Formula; Space group; Case; Functional; Remark; Result; lab value
Ba2HfZrO6; P4/mmm; -; PBEsol; -; "lattice constant a 4.172 Å; lattice constant c 8.346 Å"; -
LaTaO4; Cmc21; P substituting for O (site 1 of 4), 6.25% P; PBEsol; -; "net spin moment of the cell 1 μB; largest spin moment on one atom 0.287 μB"; -
trigonal V2C(10-10) slab; P-3m1; 7.5 Å thick film; PBE; -; density of states within about 0.2 eV of the Fermi level 0.996 states/eV per atom; -
Ga2SeS; P63mc; sheet, 4 layers; HSE06@PBE; doubtful; ionization energy 6.31 eV; -
cassiterite (SnO2); -; (100) surface, 9.5 Å thick film; HSE06@PBE; -; calculated smallest direct gap 3.234 eV; bulk SnO2 (rutile, P42/mnm): band gap 3.8 eV (powder, UV-vis-NIR diffuse reflectance)
orthorhombic CaIn2; Cmcm; Pb at the In position, 6.25% Pb-doped, under +1% (10-10) epitaxial strain; PBEsol; -; density of states within about 0.4 eV of the Fermi level 0.232 states/eV per atom; -
AlN; F-43m; Ge substituting for Al, 1 in 27; PBE; doubtful; "net spin moment of the cell 0.407 μB; largest spin moment on one atom 0.003 μB"; -
β-NaFeO2-type MgSiN2(100) slab; -; 7.9 Å thick film; PBEsol; -; ionization energy 4.85 eV; -
monoclinic Bi2Sb2Se3Te3; Pm; -; r2SCAN+D3(BJ); doubtful: it includes the strain energy of another functional's geometry; formation energy -0.27 eV per atom; -
rock-salt GaN(001) slab; -; 12.8 Å thick film; HSE06; -; ionization energy 5.32 eV; "GaN (P63mc): ionisation energy 7.5 eV (p-type; sum of electron affinity and band gap)"
monoclinic In6Te2Se3S; Cm; -; MACE-MPA-0+D3(BJ) (machine-learned potential); -; "shear modulus (Hill average) 12.59 GPa; Young's modulus (Hill average) 31.90 GPa"; -
Ta3NbS8; -; two-dimensional (2D) nanosheet; r²SCAN; doubtful: the cell and its end members may not have kept one structure; energy of mixing from TaS2 and NbS2 as such sheets -5.231 meV/atom; -
monoclinic Cs2LiGaH5F; Cm; -; PBEsol; -; elastic Debye temperature 219.4 K; -
Al4PAs3; Pmm2; Pb substituting for Al (next to 4 As), 6.25% Pb; r²SCAN; -; "lattice constant a 4.007 Å; lattice constant b 8.030 Å; lattice constant c 5.670 Å; mean distance from the doped site to its 4 nearest neighbours 2.754 Å; change in volume per atom 2.531 %"; -
cubic Sc4MgZnS8; F-43m; -; PBEsol; -; electron effective mass 0.35 electron masses; -
monoclinic Ge3Sn3N8; C2; -; MACE-MPA-0 (machine-learned potential); -; bulk modulus 145 GPa; -
trigonal Sn2S2SeTe; P3m1; Sb at the Te position, ε_biaxial = -0.75%, strain plane (0001) in the ordered-cell basis, doping level 1/4; PBE+D3; -; substitution energy -0.12 eV; -
trigonal Ga3AlN4(11-20) slab; P3m1; 8.0 Å thick film; PET-OMAD-S (machine-learned potential); -; surface energy 1.95 J/m²; -
Ba2ZrTiO6; Amm2; Ga substituting for Ti, 1 in 4; RPBE; doubtful: it includes the strain energy of another functional's geometry; substitution energy 6.04 eV; -
hexagonal Pd6GeSi2(10-10) slab; P-62m; 17.0 Å thick film; optB88-vdW; -; density of states within about 0.2 eV of the Fermi level 0.222 states/eV per atom; -
CoNi; R-3m; (10-10) surface, 5.6 Å film; PBEsol; -; "mean distance to the nearest neighbour 2.383 Å; distance between the film's outermost nuclei 4.750 Å; shortest distance between two atoms 2.336 Å"; -
rhombohedral InGaO3(0001) slab; R-3; 18.8 Å thick film; HSE06@PBE; -; ionization energy 7.49 eV; -
hexagonal Ni2P(10-10) slab; P-62m; 10.1 Å thick film; PBEsol; -; calculated band gap 0.00 eV; bulk Ni2P (P-62m): band gap 0 eV (metallic, no gap)
HfTaSn2S8; P2/m; sheet, 1 layer; PBE+D3(BJ); -; formation energy -0.83 eV per atom; -
monoclinic GaAlSb2(010) slab; Cm; 8.8 Å thick film; LDA; -; ionization energy 4.79 eV; -
monoclinic Sn3GeC4; Pm; -; rev-vdW-DF2; doubtful: it includes the strain energy of another functional's geometry; energy of mixing from GeC and SnC in the R-3m structure 43.27 meV/atom; -
wurtzite GaAs(11-20) slab; P6_3mc; 12.0 Å thick film; PBE; doubtful: it includes the strain energy of another functional's geometry; surface energy 0.49 J/m²; GaAs (zinc-blende, F-43m): surface energy 0.86 J/m² ((110) face)
2H-SiC(10-10) slab; P6_3mc; 5.4 Å layer with hydrogen surface passivation; PET-MAD-S 1.6 (machine-learned potential); -; surface energy relative to the bulk and H2 molecules 0.093 J/m²; -
rhombohedral NiPt(10-10) slab; R-3m; 4.6 Å thick film; PBEsol; -; "density of states within about 0.2 eV of the Fermi level 1.751 states/eV per atom; spin polarisation near the Fermi level -57.52 %; largest spin moment on one atom 0.910 μB"; -
orthorhombic TiTaAl4(010) slab; Amm2; 5.8 Å thick film; PBEsol; -; work function 4.37 eV; -
fcc Ag(110) slab; -; 5.7 Å thick film; PBE; -; density of states at the Fermi level 0.309 states/eV per atom; -
monoclinic Ti3CrN4; C2/m; -; PBEsol; -; "lattice constant a 9.704 Å; lattice constant b 2.963 Å; lattice constant c 5.100 Å; density 5.787 g/cm³; mean distance to the nearest neighbour 2.045 Å; β of the conventional cell 100.1 °"; -